Simulation summary

According to DFT-r2SCAN, Cr6CoRu (Pm-3) has an average volume per atom of 11.5 A^3/atom.

According to GFN1-xTB (tight binding), Nb6SeS3 (Amm2) (remark: doubtful: it relaxed to a cell whose proportions differ from the given one's by over 8%) has an average volume per atom of 16.7 A^3/atom.

According to HISS, K2AgAuSe2 (Amm2) has an average volume per atom of 27.7 A^3/atom.

According to r2SCAN+rVV10+SOC, Mo2STe3 (Pmn21) has an average volume per atom of 23.9 A^3/atom.

According to HSE06+D3, LuSb5TeO12 (P1) has an average volume per atom of 15.0 A^3/atom.

At the DFT-r2SCAN level, Ca2PtAs2 (C2/m) shows an average volume per atom of 22.5 A^3/atom.

At the SevenNet-0 (machine-learned potential) level, In3Al2PAs4 (Imm2) shows an average volume per atom of 26.4 A^3/atom.

According to DFT-PBEsol, MgAgCu2 (I-4m2) has an average volume per atom of 14.2 A^3/atom.

Experiment gives MnIrSn (F-43m) a volume of 19.69 Å³/atom (diffraction). At the DFT-r2SCAN level, half-Heusler MnIrSn shows an average volume per atom of 19.4 A^3/atom.

According to PET-OMat-S+D3(BJ) (machine-learned potential), Cs3Na5Te8 (Cm) (remark: doubtful: the cells may differ in a second way, such as a distortion that only some of them made, so their differences needn't come from the stated change) has an average volume per atom of 36.7 A^3/atom.

At the DFT-HSE06 level, CdZn4SSe4 (I-4m2) shows an average volume per atom of 23.6 A^3/atom.

At the DFT-PBEsol level, MgBeC2N4 (C222) shows an average volume per atom of 11.6 A^3/atom.

According to DFT-PBEsol, Ca2CuS3 (C2/m) has an average volume per atom of 20.3 A^3/atom.

According to PET-MAD-S 1.6 (machine-learned potential), Sr3Pd6Sn3As2P (Fmm2) has an average volume per atom of 21.5 A^3/atom.

According to DFT-r2SCAN, Ta2WMoC4 (P3m1) has an average volume per atom of 10.9 A^3/atom.

At the DFT-r2SCAN level, WTa2Ru5 (Fmm2) shows an average volume per atom of 14.9 A^3/atom.

According to DFT-r2SCAN, Ta2NbRu (Fm-3m) has an average volume per atom of 16.6 A^3/atom.

According to DFT-r2SCAN, Cu2InSn (Pmmn) has an average volume per atom of 18.5 A^3/atom.

According to PET-OMat-S (machine-learned potential), CrRh2 (I4/mmm) has an average volume per atom of 13.3 A^3/atom.

According to DFT-r2SCAN, Ga2SbAs (Cmmm) has an average volume per atom of 27.2 A^3/atom.

According to DFT-r2SCAN, Ru4Al5Ge (Cmmm) has an average volume per atom of 13.5 A^3/atom.

According to DFT-r2SCAN, GdNi2Pd2In (Imm2) has an average volume per atom of 16.3 A^3/atom.

When Pd3B (Pnma) is measured, the volume is 12.49 Å³/atom (diffraction). At the DFT-PBEsol level, Pd3B (P6322) shows an average volume per atom of 13.0 A^3/atom.

According to DFT-PBEsol, Cd3HgS4 (Pm-3m) has an average volume per atom of 19.9 A^3/atom.

At the SevenNet-l3i5 (machine-learned potential) level, scheelite gadolinium orthoniobate shows an average volume per atom of 13.2 A^3/atom.

According to DFT-r2SCAN, Li2TlI3 (P-4m2) has an average volume per atom of 34.7 A^3/atom.

At the DFT-r2SCAN level, Sn7C (P-43m) shows an average volume per atom of 29.7 A^3/atom.

In experiments on YCuAs2 (P4/nmm), the volume is 18.67 Å³/atom (293 K, diffraction). According to SevenNet-l3i5 (machine-learned potential), YCuAs2 (I4/mmm) has an average volume per atom of 18.9 A^3/atom.

At the EAM (force field) level, Ta2Pt (I4/mcm) shows an average volume per atom of 17.8 A^3/atom.

At the DFT-PBEsol level, α-strontium monouranate shows an average volume per atom of 13.5 A^3/atom.

At the DFT-r2SCAN level, RuIr3S8 (R-3) shows an average volume per atom of 15.4 A^3/atom.

According to DFT-r2SCAN, Co3RuCu2Al6 (I4mm) has an average volume per atom of 12.2 A^3/atom.